Calculated properties

Calculations on ScZrAs2 (space group I4_1/amd) with r2SCAN meta-GGA yield a ΔE_f of -1.46 eV atom⁻¹.
Calculations on AgCdGaTe3 (space group I-42d) with r²SCAN+rVV10 yield a ΔE_f of -0.36 eV atom⁻¹.
Calculations on SrZn2Sb2 (space group P-3m1) with DFT (PBEsol) yield a ΔE_f of -0.47 eV atom⁻¹.
Calculations on δ-tantalum nitride with r²SCAN+rVV10 yield a ΔE_f of -1.05 eV atom⁻¹. As measured, TaN (phase not stated) has a formation enthalpy of -243.3 kJ/mol, or -1.261 eV/atom (298 K).
Calculations on double perovskite lanthanum magnesium titanate with HSE06 hybrid DFT yield a ΔE_f of -3.40 eV atom⁻¹.
Calculations on Li5Ni3Ti2O10 (space group P-1) with r²SCAN+U yield a ΔE_f of -2.26 eV atom⁻¹.
With r2SCAN meta-GGA, we obtain for LiPd3In4 (space group Im-3m) a ΔE_f of -0.50 eV atom⁻¹.
With r2SCAN meta-GGA, we obtain for PtSi (space group P212121) a ΔE_f of -0.69 eV atom⁻¹. Measurements on PtSi (Pnma) find a formation enthalpy of -120 kJ/mol (298.15 K).
Calculations on Hf5B6 (space group Cmmm) with r2SCAN meta-GGA yield a ΔE_f of -0.87 eV atom⁻¹.
Calculations on Mg2CdZn2Te5 (space group C2) with r2SCAN meta-GGA yield a ΔE_f of -0.75 eV atom⁻¹.
With rev-vdW-DF2, we obtain for DyICl2 (space group C2/m) a ΔE_f of -2.10 eV atom⁻¹.
With r2SCAN meta-GGA, we obtain for YCu4In (space group F-43m) a ΔE_f of -0.31 eV atom⁻¹.
Calculations on Y3Pd2In3 (space group P-62m) with r2SCAN meta-GGA yield a ΔE_f of -0.82 eV atom⁻¹.
Calculations on TiCu3 (space group Pmmn) with r2SCAN meta-GGA yield a ΔE_f of -0.10 eV atom⁻¹.
With r2SCAN meta-GGA, we obtain for Ir2Ag (space group P-3m1) a ΔE_f of 0.23 eV atom⁻¹.
With r2SCAN meta-GGA, we obtain for NaSr3RuO6 (space group R-3c) a ΔE_f of -2.43 eV atom⁻¹.
Calculations on PTeS3 (space group P2_1/m) with r²SCAN+rVV10 yield a ΔE_f of 0.07 eV atom⁻¹.
Calculations on Zr4InN2 (space group P6_3/mmc) with r2SCAN meta-GGA yield a ΔE_f of -1.28 eV atom⁻¹.
With r²SCAN+rVV10, we obtain for CaCu2Sn2 (space group C2/m) a ΔE_f of -0.36 eV atom⁻¹.
Calculations on HfV2O6 (space group Pbcn) with r²SCAN+U yield a ΔE_f of -2.93 eV atom⁻¹.
With r2SCAN meta-GGA, we obtain for PdIn2 (space group Fm-3m) a ΔE_f of -0.48 eV atom⁻¹.
Calculations on antiperovskite Nd3PbN (space group Pm-3m) with r2SCAN meta-GGA yield a ΔE_f of -1.04 eV atom⁻¹.
With r²SCAN+U, we obtain for Ni2Mn3O8 (space group R-3m) a ΔE_f of -1.63 eV atom⁻¹.
Calculations on Cd(OH)Cl (cadmium hydroxychloride) (space group P-3m1) with r²SCAN+D4 yield a ΔE_f of -1.25 eV atom⁻¹. Measurements on Cd(OH)Cl (P63mc) find a formation enthalpy of -498 kJ/mol (powder, 298 K, observed value from the National Bureau of Standards thermochemical tables).
With r²SCAN+rVV10, we obtain for stannite Ag2CdGeSe4 a ΔE_f of -0.34 eV atom⁻¹.
Calculations on Tc2Ge (space group Pnma) with DFT (PBEsol) yield a ΔE_f of -0.01 eV atom⁻¹.
With r2SCAN meta-GGA, we obtain for Li2SnSe3 (space group Cc) a ΔE_f of -0.96 eV atom⁻¹.
Calculations on AlB2-type MgB2 (space group P6/mmm) with r2SCAN meta-GGA yield a ΔE_f of -0.18 eV atom⁻¹. When it is measured, the formation enthalpy is -13.3 kcal/mol (298 K).
Calculations on Ti5O2 (space group C2/m) with r2SCAN meta-GGA yield a ΔE_f of -1.70 eV atom⁻¹.
Calculations on Sr3Ga3N5 (space group P-1) with r2SCAN meta-GGA yield a ΔE_f of -0.77 eV atom⁻¹.
With r2SCAN meta-GGA, we obtain for Mo2Fe21C6 (space group Fm-3m) a ΔE_f of 0.14 eV atom⁻¹.
Calculations on CaAs2P (space group P-1) with r2SCAN meta-GGA yield a ΔE_f of -0.70 eV atom⁻¹.